DFT results

## SrMgZn2Ge2 (P-3m1), neutral Ge vacancy, 24-atom cell, from the pure elements
SOGGA results
defect formation energy: 1.47 eV

## orthorhombic lanthanum ytterbium oxide (#62)
GGA-PBEsol results
lattice constant a: 5.982 Å
lattice constant b: 8.368 Å
lattice constant c: 5.791 Å
lab value: a = 6.033, b = 8.432, c = 5.843 Å (powder, diffraction, on the paper's own axes)

## Zn$_{2}$Ga$_{2}$Al$_{3}$ (#2), neutral Vac$_{Al}$ (next to 6 Al, 2 Ga and 4 Zn), 28-atom cell, from the pure elements
PET-OMat-S (machine-learned potential) results
remark: doubtful: it relaxed to a cell whose proportions differ from the given one's by over 8%
defect formation energy: 0.21 eV

## Ba$_{2}$Bi$_{2}$O$_{2}$Te$_{3}$ (#12)
GGA-PBEsol results
energy of formation: -1.43 eV per atom

## Sc$_{4}$SbS$_{3}$ (#194), Pb$_{Sb}$, 1 in 6
r²SCAN results
density of states within about 0.4 eV of the Fermi level: 0.510 states/eV per atom

## spinel ZnV$_{2}$O$_{4}$, Cu$_{V}$, 1 in 8
GGA-PBEsol results
remark: not the ground state
lattice constant a: 8.326 Å
mean distance from the doped site to its 6 nearest neighbours: 2.127 Å
change in volume per atom: 0.080 %

## Mo$_{3}$SnS$_{6}$Se$_{2}$ (#156), neutral Se$_{Mo}$ (site 1 of 3), 36-atom cell
r²SCAN results
density of states within about 0.4 eV of the Fermi level: 0.112 states/eV per atom

## TiZrCN (#99)
GGA-PBEsol results
density of states within about 0.4 eV of the Fermi level: 0.262 states/eV per atom

## antifluorite rubidium monoxide(110) surface, 14.2 Å film
HSE results
mean distance to the nearest neighbour: 2.808 Å
distance between the film's outermost nuclei: 12.11 Å
shortest distance between two atoms: 2.717 Å

## CaCuPtGe2 (I-4m2), (100) surface, 6.3 Å film
rev-vdW-DF2 results
remark: doubtful
density of states within about 0.2 eV of the Fermi level: 0.634 states/eV per atom

## Al$_{2}$Ge$_{2}$O$_{7}$ (#227)
MACE-MPA-0 (machine-learned potential) results
shear modulus (Hill average): 82.49 GPa
Young's modulus (Hill average): 219.6 GPa
elastic constant C11: 500.3 GPa
elastic constant C12: 75.19 GPa
elastic constant C44: 38.30 GPa
highest zone-centre vibration of the computed cell: 868.5 cm⁻¹

## TaWAu(100) surface (#129), 8.2 Å film
EAM (force field) results
surface energy: 2.04 J/m²

## Sc$_{7}$CBr$_{12}$ (#146), Bi$_{Sc}$ (6-fold site), 7.14% Bi
LDA results
remark: doubtful: a missing or small moment may come from starting with too little spin, or none
density of states within about 0.4 eV of the Fermi level: 0.417 states/eV per atom

## KGaSe$_{2}$(001) surface (#15), 10.7 Å film
PET-OMat-S (machine-learned potential) results
surface energy: 0.26 J/m²

## WMoC(100) surface (#29), 12.1 Å film
BLYP results
remark: doubtful: it includes the strain energy of another functional's geometry
surface energy: 2.36 J/m²

## Cu5Zn2Al (I4/mmm), (100) surface, 3.7 Å film
HSE12s results
remark: doubtful: it includes the strain energy of another functional's geometry
surface energy: 1.26 J/m²

## Ba$_{2}$ScO$_{4}$ (#139)
HSE results
density of states within about 0.2 eV of the Fermi level: 0.733 states/eV per atom

## rutile-type silicon dioxide(100) surface, 8.4 Å film
GGA-PBEsol results
ionization potential: 8.65 eV
lab value: SiO2 (amorphous): ionisation energy 9.4 eV

## RbSnCl3 (R-3), neutral Rb vacancy, 30-atom cell
GGA-PBEsol results
remark: doubtful
net spin moment of the cell: 0.005 μB
largest spin moment on one atom: 0.120 μB

## Ru6ZnSi5 (C2/m), neutral Zn-on-Ru antisite (next to 6 Ru, 6 Si and 2 Zn), 24-atom cell
r²SCAN results
remark: doubtful: the result may have an error that comes from the set-up or the analysis
mean outward shift of the defect site's first shell of neighbours: 0.017 Å

## Zr$_{2}$Ag$_{2}$In$_{3}$Sn (#69)
PET-OMat-S (machine-learned potential) results
transverse speed of sound in a polycrystal: 2.204 km/s
elastic Debye temperature: 264.5 K

## Ti2Pd5 (P-1), Mn substituting for Ti, 1 in 8
r²SCAN results
density of states within about 0.4 eV of the Fermi level: 0.661 states/eV per atom
spin polarisation near the Fermi level: -3.34 %
net spin moment of the cell: 3.686 μB
largest spin moment on one atom: 4.175 μB

## PbGeI4 (C2/m)
r²SCAN+rVV10 results
mean spacing of the layers: 6.985 Å

## Li2SrSe2 (P-3m1)
SG4 results
elastic Debye temperature: 308.9 K

## Ti$_{5}$Ir$_{6}$Zn (#71)
HSE results
remark: doubtful: it includes the strain energy of another functional's geometry
energy of formation: -0.97 eV per atom

## Sc$_{3}$HfAl$_{8}$ (#160), Mg$_{Sc}$ (next to 12 Al, 1 Hf and 3 Sc), 1 in 12
GGA-PBEsol results
substitution energy: 1.53 eV

## ScPt$_{9}$Sn$_{2}$ (#123), Ge$_{Sn}$, 1 in 4
r²SCAN results
substitution energy: 0.66 eV

## InSn$_{5}$(010) surface (#65), 21.6 Å film
HSE results
work function: 4.20 eV

## NiF$_{3}$ (nickel trifluoride) (#148), (11-20) surface, 7.2 Å film
vdW-DF results
largest spin moment on one atom: 0.842 μB

## CrSi2 (Fddd)
PET-OMat-S (machine-learned potential) results
bulk modulus: 195 GPa
lab value: CrSi2 (P6222): bulk modulus 172 GPa (single crystal)

## SrGeF6 (Fm-3m), (110) surface, 14.9 Å film
r²SCAN+SOC results
surface energy: 0.58 J/m²

## Hf$_{4}$SnC$_{2}$As (#187), neutral Vac$_{C}$, 32-atom cell
GGA-PBEsol results
density of states within about 0.4 eV of the Fermi level: 0.369 states/eV per atom